DFT results

When H₃Cu₂O₃Cl (space group R3̄m) (+1.6% biaxial strain in the (10-10) plane) is calculated with r²SCAN (remark: doubtful: the cell's symmetry or starting geometry may have kept it from a lower structure), the mean atomic volume is 11 Å³ per atom. Measurements on unstrained H3Cu2O3Cl (R-3m) find a volume of 10.50 Å³/atom (diffraction).

When Zn₃HgTe₄ (space group Amm2) (-2% uniaxial strain along [010]) is calculated with DFT-LDA, the mean atomic volume is 29 Å³ per atom.

We ran PBE+U on MoZn₂NiO₆ (space group R3) and found that its mean atomic volume is 11 Å³ per atom.

We ran MACE-MPA-0 (machine-learned potential) on Zn2STe (space group R3m) and found that its mean atomic volume is 25 Å³ per atom.